{"formula": "ordered Hf1.5Zr1.5N2O3", "sg": "Cm, no. 8", "xc": "DFT (PBE)", "formation energy [eV/atom]": -2.72}
{"formula": "NaAuF4", "sg": "I4/mcm, no. 140", "xc": "PET-MAD-S 1.6 (machine-learned potential)", "formation energy [eV/atom]": -1.92}
{"formula": "GeSb2STe3", "sg": "R3m, no. 160", "xc": "rev-vdW-DF2", "formation energy [eV/atom]": -0.16}
{"formula": "Ca2InN", "sg": "Cmcm", "xc": "WC", "formation energy [eV/atom]": -0.96}
{"formula": "ZrNb3C2N2", "sg": "P3m1", "xc": "PET-OMat-S (machine-learned potential)", "formation energy [eV/atom]": -0.91}
{"formula": "ScGa2Al3N6", "sg": "Cm", "xc": "DFT (PBEsol)", "formation energy [eV/atom]": -1.15}
{"formula": "2H-TaS2", "xc": "WC", "remark": "doubtful: it includes the strain energy of another functional's geometry", "formation energy [eV/atom]": -1.12, "experiment": "formation enthalpy = -1.223 eV/atom (powder, Kubaschewski's thermochemical tables)"}
{"formula": "Hf2CSi", "sg": "Pmc21", "xc": "r²SCAN+D3(BJ)", "remark": "doubtful: it includes the strain energy of another functional's geometry", "formation energy [eV/atom]": -0.46}
{"formula": "ordered In0.5Ga0.5S0.5Se0.5", "sg": "R3m, no. 160", "case": "two-dimensional crystal, layer number N = 1", "xc": "r²SCAN+D3(BJ)", "formation energy [eV/atom]": -0.65}
{"formula": "PtNiGeSi", "sg": "P21/m, no. 11", "xc": "PW91", "remark": "doubtful: it includes the strain energy of another functional's geometry", "formation energy [eV/atom]": -0.50}
{"formula": "HfZr4Ta2N7", "sg": "C2/m, no. 12", "xc": "PET-MAD-S 1.6 (machine-learned potential)", "formation energy [eV/atom]": -1.68}
{"formula": "NiSnO2Cl2", "sg": "Pmm2, no. 25", "xc": "DFT (LDA)", "formation energy [eV/atom]": -1.14}
{"formula": "Mn3Co2IrGe6", "sg": "Cmmm", "xc": "MACE-MPA-0 (machine-learned potential)", "formation energy [eV/atom]": -0.18}
{"formula": "CsKTeCl6", "sg": "F-43m, no. 216", "xc": "revPBE+D3", "formation energy [eV/atom]": -1.56}
{"formula": "ordered Na0.5Li0.5Ta0.5Nb0.5O3", "sg": "R3, no. 146", "xc": "DFT (PBEsol)", "remark": "doubtful: it includes the strain energy of another functional's geometry", "formation energy [eV/atom]": -2.62}
{"formula": "orthorhombic Mo2C", "xc": "DFT (PBEsol)", "remark": "doubtful: it includes the strain energy of another functional's geometry", "formation energy [eV/atom]": -0.21, "experiment": "formation enthalpy = -52.3 kJ/mol (orthorhombic, 298 K)"}
{"formula": "Cd3ZnSe4", "sg": "P-43m", "xc": "RPBE", "remark": "doubtful: it includes the strain energy of another functional's geometry", "formation energy [eV/atom]": -0.63}
{"formula": "ScCuS2", "sg": "P3m1, no. 156", "xc": "MACE-MPA-0 (machine-learned potential)", "formation energy [eV/atom]": -1.29}
{"formula": "TaC", "sg": "F-43m, no. 216", "xc": "DFT (LDA)", "remark": "doubtful: it includes the strain energy of another functional's geometry", "formation energy [eV/atom]": -0.04, "experiment": "TaC (cubic, Fm-3m): formation enthalpy = -143.1 kJ/mol (298 K)"}
{"formula": "ordered Mg0.75Cd0.125Hg0.125F2", "sg": "C2/m, no. 12", "xc": "DFT (r2SCAN)", "formation energy [eV/atom]": -3.38}
{"formula": "ordered Sn0.5Ge0.5Se0.5Te0.5", "sg": "Pmc21, no. 26", "xc": "rev-vdW-DF2", "formation energy [eV/atom]": -0.22}
{"formula": "Hf2TeSe3", "sg": "P3m1", "xc": "MACE-MPA-0 (machine-learned potential)", "remark": "doubtful: it includes the strain energy of another functional's geometry", "formation energy [eV/atom]": -1.20}
{"formula": "NiSi", "sg": "Pmmn, no. 59", "xc": "AM05", "formation energy [eV/atom]": -0.60, "experiment": "NiSi (Pnma): formation enthalpy = -89.6 kJ/mol (298 K)"}
{"formula": "ordered TaSnS3Te0.5Se0.5", "sg": "P3m1, no. 156", "xc": "PET-OMat-S (machine-learned potential)", "remark": "doubtful: it includes the strain energy of another functional's geometry", "formation energy [eV/atom]": -0.55}
{"formula": "Al2TaNbO8", "sg": "P2", "xc": "DFT (LDA)", "remark": "doubtful: it includes the strain energy of another functional's geometry", "formation energy [eV/atom]": -3.26}
{"formula": "2H-NbS2", "xc": "DFT (LDA)", "remark": "doubtful: it includes the strain energy of another functional's geometry", "formation energy [eV/atom]": -1.24, "experiment": "NbS2 (phase not stated): formation enthalpy = -356 kJ/mol (298.15 K)"}
{"formula": "FeNi3ZnAl3", "sg": "P4mm, no. 99", "xc": "DFT (PBE)", "formation energy [eV/atom]": -0.49}
{"formula": "ordered In0.5Al0.5P", "sg": "Pmc21, no. 26", "xc": "PET-OMat-S+D3(BJ) (machine-learned potential)", "formation energy [eV/atom]": -0.38}
{"formula": "GeSiCSn", "sg": "R3m", "xc": "DFT (PBE)", "formation energy [eV/atom]": 0.37}
{"formula": "Ge2SiN4", "sg": "R3m", "xc": "PET-MAD-S 1.6 (machine-learned potential)", "formation energy [eV/atom]": -0.39}
{"formula": "Si2GeN4", "sg": "P21/m, no. 11", "xc": "PET-OMAD-S (machine-learned potential)", "formation energy [eV/atom]": -0.90}
{"formula": "AuCu3-type ScIn3", "sg": "Pm-3m", "xc": "DFT (PBE)", "remark": "doubtful: it includes the strain energy of another functional's geometry", "formation energy [eV/atom]": -0.29}